DFT-r2SCAN run on rhombohedral Ni3Pd2AuSe8 (R3m) finished: cell volume per atom = 20 Å³/atom
DFT-r2SCAN run on AgCrSe2 (R-3m) finished: cell volume per atom = 23 Å³/atom [lab value: AgCrSe2 (R3m): volume = 20.66 Å³/atom (4 K, diffraction)]